Calculated properties

| crystal | symmetry | system | theory | remark | result | experiment |
|---|---|---|---|---|---|---|
| ZrNbMn | No. 74 | -0.8% uniaxial strain parallel to [001] | SevenNet-0 (machine-learned potential) | doubtful: it relaxed to a cell whose proportions differ from the given one's by over 8% | total energy per atom referenced to zero strain 0.165 meV/atom; tension-positive uniaxial stress -0.397 GPa | - |
| scheelite strontium tungsten oxide | No. 88 | +3.6% uniaxial strain parallel to [001] | PBEsol | - | hole conductivity effective mass (directional harmonic mean) 2.414 mₑ; total energy per atom referenced to zero strain 4.232 meV/atom; tension-positive uniaxial stress 2.787 GPa | - |
| Zn4Ga2O7 | P63/mmc | +1.5% uniaxial strain along [11-20] | MACE-MPA-0 (machine-learned potential) | - | total energy per atom referenced to zero strain 0.868 meV/atom; tension-positive uniaxial stress 1.593 GPa | - |
| B1 aluminium arsenide | - | -3% (001) biaxial strain | PBEsol | - | average volume per atom 17.3 A^3/atom | unstrained AlAs (F-43m): volume 22.67 Å³/atom (diffraction) |
| CaGaSnH | P3m1 | - | PET-OMAD-S (machine-learned potential) | - | average volume per atom 19.5 A^3/atom | volume 20.68 Å³/atom (diffraction) |
| HfMoSe4 | P-4m2 | - | PW91 | doubtful | electronic DOS in a window of about ±0.2 eV centered on the Fermi energy 0.244 states/eV per atom; spin polarization ratio near the Fermi energy 55.23 % | - |
| TiTaWMo | No. 35 | +0.8% (010) biaxial strain | LDA | - | lattice parameter a 3.192 Å; cell length b 4.480 Å; c-axis lattice parameter 8.831 Å; mass density 13.37 g cm⁻³; ⟨d<sub>NN</sub>⟩ 2.698 Å; minimum distance from Ta to its nearest neighbors 2.751 Å | - |
| MgMnF<sub>4</sub> | No. 123 | - | CHGNet 0.3.0 (machine-learned potential) | doubtful: the cell is unstable against strain in DFT | Hill-averaged shear modulus G<sub>H</sub> 29.60 GPa; Hill-averaged Young's modulus 79.95 GPa; Poisson's ratio ν<sub>H</sub> in the Hill approximation 0.350; longitudinal sound speed in the polycrystalline material 5.790 km s⁻¹; polycrystalline shear wave velocity 2.778 km s⁻¹; θ<sub>D</sub>^el 415.7 K | - |
| MoAg | No. 166 | - | r2SCAN | doubtful: it includes the strain energy of another functional's geometry | E<sub>form</sub> 0.57 eV atom⁻¹ | - |
| Li<sub>4</sub>MnCo<sub>3</sub>O<sub>8</sub> | No. 166 | - | PBE | - | average volume per atom 8.3 A^3/atom | - |
| Cd<sub>4</sub>As<sub>2</sub>S | No. 156 | -3% biaxial strain in (0001), no Poisson relaxation | PBE | - | electronic DOS in a window of about ±0.2 eV centered on the Fermi energy 0.098 states/eV per atom; total energy per atom referenced to zero strain 17.33 meV/atom; mean in-plane normal stress in the tension-positive convention -3.268 GPa | - |
| WHfV<sub>2</sub>O<sub>8</sub> | No. 65 | - | LDA | - | E<sub>form</sub> -2.89 eV atom⁻¹ | - |
| Ca<sub>2</sub>Sb | No. 139 | - | vdW-DF2 | - | average volume per atom 33.1 A^3/atom | Ca2Sb (I4mm): volume 30.04 Å³/atom (diffraction) |
| WZ gallium monoarsenide | - | +1% (10-10) biaxial strain | GW (G0W0 from PBE) | - | calculated minimum direct band gap 1.107 eV | unstrained GaAs (zincblende, F-43m): band gap 1.42 eV (300 K, spectroscopic ellipsometry) |
| double perovskite barium magnesium tungstate | No. 225 | -3% uniaxial strain parallel to [001] | PBE | - | lowest Γ-point phonon frequency excluding acoustic modes (imaginary reported as negative) 104.0 cm^-1; ⟨ε<sub>∞</sub>⟩ 4.518; zero-frequency electronic refractive index (directional average) 2.126; birefringence Δn (n<sub>e</sub> − n<sub>o</sub>) -0.009 | - |
| Cu<sub>2</sub>Ge | No. 194 | under 6 GPa pressure | PBE | - | electronic DOS in a window of about ±0.2 eV centered on the Fermi energy 0.278 states/eV per atom | - |
| gamma-titanium monohydride | No. 131 | - | PET-OMat-S (machine-learned potential) | - | average volume per atom 10.0 A^3/atom | - |
| half-Heusler GdNiSb | - | - | r2SCAN | - | largest single-site spin moment (m<sub>max</sub>) 7.032 μ_B | - |
| ferroelectric lithium metatantalate | No. 161 | - | PBE | - | total (electronic + ionic) dielectric constant 43.4 | static permittivity 47 (298 K) |
| Mg<sub>5</sub>STe<sub>4</sub> | No. 160 | - | LAK | - | calculated minimum direct band gap 2.665 eV | - |
| barium metatitanate (BaTiO<sub>3</sub>) | No. 221 | lattice fixed to that of BaTaO<sub>3</sub> | PBE | - | calculated minimum direct band gap 1.827 eV | unstrained BaTiO3 (Pm-3m): band gap 3.41 eV (thermal gap from high-temperature equilibrium conductivity (above 600 C), conductivity minimum vs PO2) |
| B1 zinc monoxide | - | - | HSE03 | - | calculated band gap E<sub>g</sub> 2.22 eV | ZnO (P63mc): band gap 3.34 eV |
| HfZrO4 | P21/m | - | PBEsol | - | calculated band gap E<sub>g</sub> 4.21 eV | - |
| hafnium(IV) selenide (HfSe<sub>2</sub>) | No. 122 | - | PET-OMat-S (machine-learned potential) | - | Hill-averaged shear modulus G<sub>H</sub> 5.26 GPa; Hill-averaged Young's modulus 12.72 GPa; elastic stiffness constant C<sub>11</sub> 13.62 GPa; elastic stiffness constant C<sub>12</sub> -0.08 GPa; elastic stiffness constant C<sub>13</sub> 6.61 GPa; elastic stiffness constant C<sub>33</sub> 16.88 GPa | - |